{"compound": "monoclinic carbon dioxide (CO2)", "space_group": "C2", "method": "DFT (PBEsol)", "volume [Å³/atom]": 9.2, "observed": "CO2 (Pa-3): volume = 14.82 Å³/atom (150 K, diffraction)"}
{"compound": "monoclinic W3Ge2Si4", "space_group": "Cm", "system": "ε_biax = +1.5% in the (001) plane", "method": "PET-OMat-S (machine-learned potential)", "volume [Å³/atom]": 14.5}
{"compound": "rhombohedral KNbO3", "space_group": "R3m", "system": "-2% uniaxial strain along [0001]", "method": "DFT-LDA", "volume [Å³/atom]": 12.2, "observed": "unstrained KNbO3 (P4mm): volume = 12.98 Å³/atom (diffraction)"}
{"compound": "rhombohedral AgCu7O4", "space_group": "R-3m", "method": "MACE-MPA-0 (machine-learned potential)", "remark": "doubtful: it relaxed to a cell whose proportions differ from the given one's by over 8%", "volume [Å³/atom]": 13.8}
{"compound": "rhombohedral LiCa3VO6", "space_group": "R-3c", "method": "PBE+U", "volume [Å³/atom]": 11.9}
{"compound": "rhombohedral Ta2WCo9", "space_group": "R3m", "method": "MACE-MPA-0 (machine-learned potential)", "volume [Å³/atom]": 12.0}
{"compound": "hexagonal Sc2H3P3O9", "space_group": "P63/m", "system": "ε_biax = -0.75% in the (0001) plane", "method": "CHGNet 0.3.0+D3(BJ) (machine-learned potential)", "volume [Å³/atom]": 13.0, "observed": "unstrained Sc2H3P3O9 (P63/m): volume = 13.52 Å³/atom (293 K, diffraction)"}
{"compound": "BaPbZrHfO6", "space_group": "I-4", "method": "MACE-MPA-0+D3(BJ) (machine-learned potential)", "volume [Å³/atom]": 14.5}